First-principles data

Task: estimate the r²SCAN result for AgTlF4 [I41/amd].
Answer: average volume per atom 14.0 Å^3/atom

Q: What does r²SCAN give for Sc4AsP2 [C2/c]?
A: The average volume per atom is 21.2 Å^3/atom.

Task: estimate the r²SCAN result for Ru3TmB2 [P6/mmm].
Answer: average volume per atom 12.9 Å^3/atom
Experimentally, it has a volume of 12.97 Å³/atom (diffraction).

Q: What does r2SCANh give for Bi2Sr2Ba2O9 [P-3m1]?
A: The average volume per atom is 16.3 Å^3/atom.

Q: What does PBE give for NiMnAs [P63mc]?
A: The average volume per atom is 14.6 Å^3/atom.

Task: estimate the r²SCAN result for SrNi2 [P63/mmc].
Answer: average volume per atom 17.1 Å^3/atom

Q: What does r²SCAN give for Ir2NiTa [P4/mmm]?
A: The average volume per atom is 14.0 Å^3/atom.

Q: What does PBE give for BiAgS2 [I41/amd]?
A: The average volume per atom is 22.9 Å^3/atom.
As measured, BiAgS2 (P-3m1) has a volume of 22.79 Å³/atom (diffraction).

Q: What does r2SCAN+rVV10 give for Sb2AsSe2 [C2/m]?
A: The average volume per atom is 27.0 Å^3/atom.

Task: estimate the HSEsol result for Sc2Cl3 [C2/m] (spin-restricted).
Answer: average volume per atom 23.0 Å^3/atom

Q: What does PBE give for Ir3CaB2 [P6/mmm]?
A: The average volume per atom is 13.5 Å^3/atom.

Q: What does r²SCAN give for AlZn3Nd4 [Im-3m]?
A: The average volume per atom is 25.2 Å^3/atom.

Q: What does r²SCAN give for Co5Li [Cmmm]?
A: The average volume per atom is 10.9 Å^3/atom.

Task: estimate the r²SCAN result for TiSrN2 [P4/nmm].
Answer: average volume per atom 14.6 Å^3/atom

Q: What does r²SCAN give for UO3 [Cmcm]?
A: The average volume per atom is 20.0 Å^3/atom.
As measured, UO3 (Pm-3m) has a volume of 17.82 Å³/atom (diffraction).

Task: estimate the PBE result for RbLiS [P4/nmm].
Answer: average volume per atom 24.1 Å^3/atom
In the lab, RbLiS (P4/nmm) shows a volume of 23.67 Å³/atom (diffraction).

Task: estimate the HSE06 result for CsNa2Au3Sb2 [R-3m].
Answer: average volume per atom 29.2 Å^3/atom

Q: What does r²SCAN give for Cu8Ba2S7 [I-4m2]?
A: The average volume per atom is 17.8 Å^3/atom.

Q: What does r2SCAN+rVV10 give for Ca5Sb2Te3Cl10 [P-3m1]?
A: The average volume per atom is 29.0 Å^3/atom.

Q: What does PBE give for Mg17Ba2 [R-3m]?
A: The average volume per atom is 26.8 Å^3/atom.

Task: estimate the r²SCAN result for ZrNiF6 [Fm-3m].
Answer: average volume per atom 16.0 Å^3/atom

Q: What does r²SCAN give for Ni2In-type SrF2?
A: The average volume per atom is 14.0 Å^3/atom.
When SrF2 (Fm-3m) is measured, the volume is 15.54 Å³/atom (diffraction).

Task: estimate the r2SCAN+rVV10 result for HgTl2SiSe4 [I-42m].
Answer: average volume per atom 26.8 Å^3/atom

Task: estimate the PBE result for MoS2 [F-43m].
Answer: average volume per atom 18.5 Å^3/atom
In experiments on MoS2 (R3m), the volume is 17.61 Å³/atom (diffraction).